Computed values

HfN4Sc3 [Cmmm] (species: O2) was studied in r2SCAN meta-GGA, where its energy given off on taking up O2 equals 7.70 eV per molecule and its mass that the first step takes up as O2 equals 1.7 %.
Within r2SCAN+U, murdochite-type Mg6MnO8 is found to have a free path beyond which half of the heat is carried at 300 K by the Boltzmann equation in r2SCAN+U of 43.7 nm, a share of the heat-carrying phonons' scattering that is by four-phonon collisions at 300 K by the Boltzmann equation in r2SCAN+U of 3.7 % and a rise in the lattice thermal conductivity in r2SCAN+U at 300 K with one isotope of each element of 3.0 %.
CaCrO3 [Pnma] was studied in r2SCAN+U, quasi-harmonic to first order, where its mean linear thermal expansion at 300 K by r2SCAN+U equals 9.4 10⁻⁶/K, its mean linear thermal expansion from 300 to 1000 K by r2SCAN+U equals 11.1 10⁻⁶/K, its mean Grüneisen parameter at 300 K by r2SCAN+U equals 1.758 and its thermal pressure coefficient at 300 K by r2SCAN+U equals 5.34 MPa/K.
Within r2SCAN meta-GGA, Ni2P2YZr [P-3m1] (spin-orbit: if heavy) is found to have a resistivity at 300 K of a square wire 8 nm wide in r2SCAN, with any correction for spin-orbit coupling of 35.6 μΩ cm.
Fe2Si3Zr3 [Cmcm] was studied in r2SCAN, for the best-conducting or the mean polarisation (remark: above a zero of ε1 at 0.22 eV that is too damped to count), where its energy of the lowest plasmon for the best-conducting or the mean polarisation equals 18.24 eV.
Within r2SCAN meta-GGA, HgP [Pa-3] is found to have a shear modulus of 16 GPa and a Young's modulus of 44 GPa.
Within r2SCAN meta-GGA, Sm2Pt3Ga5 [Ibam] is found to have a volume of 18.6 Å³ per atom.
Within r2SCAN meta-GGA, Br6IrMn [C2] is found to have a reflectance at 58.4 nm by TDDFT of 8.1 %, a reflectance at 30.4 nm by TDDFT of 0.43 %, a depth of absorption at 58.4 nm by TDDFT of 12.9 nm and a depth of absorption at 30.4 nm by TDDFT of 64.7 nm.
Cu2HgSiSe2S2 [C2] was studied in r2SCAN's bands fitted to HSE06's (with spin-orbit coupling), where its band gap of the bands used, in HSE06 with spin-orbit coupling equals 1.19 eV.
Within r2SCAN meta-GGA, C3OZr4 [Cmmm] is found to have a density of 6.75 g/cm³, an energy above competing phases of 4 meV/atom and a states at Fermi level of 0.22 per eV per atom.
Within r2SCAN+rVV10, N2STh2 [P-3m1] is found to have a shear modulus of 67 GPa and a Young's modulus of 173 GPa.
Li7SbO6 [R3] was studied in r2SCAN meta-GGA, where its bulk modulus equals 98 GPa.
Within r2SCAN meta-GGA, the (110) surface of K2PtAs2 [Cmcm] is found to have an ionization energy of 1.58 eV.
Within r2SCAN meta-GGA, the (150) surface plane of Hf2Zn3 [Cmcm] is found to have a work function of 3.78 eV.
Rb2S7Sb4 [P-1] was studied in r2SCAN+rVV10, where its formation energy equals -0.66 eV per atom.
Within r2SCAN meta-GGA, the (111) surface plane of Mo2Si [I4/mcm] is found to have a surface energy of 2.59 J/m².
Sr2Ta5O9 [P4/mmm] was studied in r2SCAN meta-GGA, where its bulk modulus equals 213 GPa.
Ba4ORbSb3 [I4/mcm] was studied in r2SCAN meta-GGA, where its bulk modulus equals 26 GPa.
Within r2SCAN meta-GGA, spinel CdIn2O4 is found to have a Debye mean of the sound speeds of 2.93 km/s, a highest sound speed in any direction of 5.80 km/s, a lowest sound speed in any direction of 2.10 km/s, an acoustic impedance of a polycrystal of 38.2 MRayl and a least lattice thermal conductivity at 300 K by Cahill's model of 0.91 W/(m K).
Within r2SCAN meta-GGA, Ag3Cd2K [Cmcm] is found to have a density of 6.45 g/cm³, an energy above competing phases of 16 meV/atom, a cohesive energy of 1.98 eV/atom and a states at Fermi level of 0.19 per eV per atom.
MgSeTeZn [R3m] (temperature: 300, mass of: Mg, mass: 112.4) was studied in Boltzmann equation in r2SCAN+rVV10, with Mg's mass set to 112.4, where its mean lattice thermal conductivity at 300 K by the Boltzmann equation in r2SCAN, with one element's mass changed equals 10.40 W/(m K), its lattice thermal conductivity in its best direction at 300 K by the Boltzmann equation in r2SCAN, with one element's mass changed equals 11.37 W/(m K), its lattice thermal conductivity in its worst direction at 300 K by the Boltzmann equation in r2SCAN, with one element's mass changed equals 8.45 W/(m K), its ratio of the best direction's lattice thermal conductivity to the worst's at 300 K by the Boltzmann equation in r2SCAN, with one element's mass changed equals 1.35, its mean lattice thermal conductivity with one isotope of each element at 300 K by the Boltzmann equation in r2SCAN, with one element's mass changed equals 10.89 W/(m K) and its mean width of the phonons, as a share of their frequency, at 300 K by the Boltzmann equation in r2SCAN, with one element's mass changed equals 1.14 %.
Within r2SCAN0, YSnF7 [P21] is found to have a magnetic moment of 0.00 μB per atom.
Within r2SCAN, with independent particles, Pd13Te2 [P-1] is found to have a film's extinction coefficient k at 365 nm of 2.68 and a film's refractive index n at 365 nm of 1.63.
NiTe2V [Pmna] was studied in r2SCAN, with independent particles, where its film's extinction coefficient k at 248 nm equals 1.71 and its film's refractive index n at 248 nm equals 2.15.
KNdO2 [R-3m] was studied in r2SCAN meta-GGA, where its volume equals 17.8 Å³ per atom.
Ba3Ga4O9 [P-1] was studied in HSE06 hybrid DFT, where its volume equals 16.8 Å³ per atom.
Within r2SCAN meta-GGA, Ba3ZnNb2O9 [P-3m1] is found to have an electronic permittivity of 4.72, a lowest optical vibration at Γ of 96 cm⁻¹, a highest vibration at Γ, with the longitudinal shift of 787 cm⁻¹, a lowest polar vibration of 96 cm⁻¹ and a static birefringence of 1.74.
Within r2SCAN+rVV10, Ba2GeIr [R3m] is found to have a formation energy of -0.49 eV per atom.
Within r2SCAN meta-GGA, rocksalt CaO [Fm-3m] (temperature: 300) is found to have a lattice thermal conductivity along c at 300 K by the Boltzmann equation in r2SCAN of 28.29 W/(m K). Measurements on it find a thermal conductivity of 30 W/(m K) (300 K).
Within r2SCAN meta-GGA, the (10-14) surface plane of Fe7Pt6 [R-3m] is found to have a work function of 4.44 eV.
Within r2SCAN+U, FeO7SbY2 [Imma] is found to have a formation energy of -2.80 eV per atom.
AlEr2Fe3 [R-3m] was studied in r2SCAN meta-GGA, where its volume equals 16.9 Å³ per atom.